{"formula": "rock-salt rubidium hydride", "sg": "Fm3̄m, no. 225", "xc": "DFT-r2SCAN", "calculated bandgap energy [eV]": 3.33, "measured": "optical gap 4.91 eV (at an unstated temperature, by optical transmission)"}
{"formula": "body-centered tetragonal niobium(IV) oxide", "sg": "I4₁/a, no. 88", "xc": "vdW-DF3-opt2", "calculated bandgap energy [eV]": 0.43, "measured": "band gap 0.88 eV"}
{"formula": "double perovskite barium nickel tungstate", "xc": "HSEsol", "calculated bandgap energy [eV]": 4.54, "measured": "band gap 3.2 eV (powder, UV-visible diffuse reflectance)"}
{"formula": "scheelite hafnium germanate", "xc": "DFT (LDA)", "calculated bandgap energy [eV]": 4.32}
{"formula": "Nd3Te4", "sg": "I-43d", "xc": "HSEsol", "remark": "4f levels left out", "calculated bandgap energy [eV]": 0.00}
{"formula": "1T-palladium ditelluride", "xc": "r2SCAN, corrected for spin-orbit coupling", "calculated bandgap energy [eV]": 0.00, "measured": "band gap 0 eV (C6, a metal, no gap)"}
{"formula": "α-trimagnesium dibismuthide", "sg": "P3̄m1, no. 164", "xc": "DFT-PBE", "calculated bandgap energy [eV]": 0.00, "measured": "Mg3Bi2 (amorphous): optical gap 0.26 eV (film, 85 K, as deposited, unannealed, optical absorption)"}
{"formula": "hexagonal Mo3 O8 Zn2", "sg": "P6₃mc, no. 186", "case": "r2SCAN+U relaxed structure", "xc": "CAM-B3LYP", "calculated bandgap energy [eV]": 6.06, "measured": "band gap 1.75 eV (polar hexagonal A2Mo3O8 (kamiokite type), single crystal, optical transmittance)"}